DFT results

When ScNiAl (P-62m) is calculated with DFT (PBEsol), the volume is 15.5 Å³ per atom.

We ran r²SCAN+D3(BJ) on Ga$_{3}$TeSe$_{2}$ (Cm) (-0.5% biaxial strain in the (001) plane) and found that its volume is 26.4 Å³ per atom.

We ran vdW-DF3-opt1 on Hf$_{2}$PbAs$_{3}$ (P$\bar{4}$m2) and found that its volume is 20.6 Å³ per atom.

When W$_{3}$Ti (Pm$\bar{3}$n) is calculated with r2SCAN meta-GGA, the volume is 16.1 Å³ per atom.

When BeZnGeSiAs4 (I-4) is calculated with HSE03, the volume is 20.8 Å³ per atom.

When Rb$_{2}$AuCl (Fm$\bar{3}$m) is calculated with r2SCAN meta-GGA, the volume is 33.0 Å³ per atom.

When HfZrSe$_{2}$Te$_{2}$ (P$\bar{6}$m2) is calculated with r²SCAN+rVV10, the volume is 28.3 Å³ per atom.

When InGa$_{2}$As$_{3}$ (C222) is calculated with PET-MAD-S 1.6+D3(BJ) (machine-learned potential), the volume is 24.2 Å³ per atom.

We ran r2SCAN meta-GGA on TaP (I4$_{1}$md) and found that its volume is 15.7 Å³ per atom.

We ran rSCAN on Ge3Si3C2 (Pmm2) (at 6 GPa) and found that its volume is 15.2 Å³ per atom.

We ran MS-B86bl on V3TiRh2 (P4mm) and found that its volume is 13.9 Å³ per atom.

We ran MACE-MPA-0 (machine-learned potential) on YCuSSe (Cmm2) and found that its volume is 22.1 Å³ per atom.

When In$_{2}$Ge$_{2}$O$_{7}$ (Fd$\bar{3}$m) is calculated with MACE-MPA-0 (machine-learned potential), the volume is 10.9 Å³ per atom. In the lab, In2Ge2O7 (C2/m) shows a volume of 12.73 Å³/atom (300 K, diffraction).

When CsInO2 (R-3m) is calculated with TM, the volume is 17.0 Å³ per atom.

When Pb6CdSe7 (I4/mmm) (+1% biaxial strain in the (110) plane) is calculated with r2SCAN meta-GGA, the volume is 29.2 Å³ per atom.

When TiWZn$_{4}$ (P4/mmm) is calculated with HSEsol+SOC, the volume is 14.4 Å³ per atom.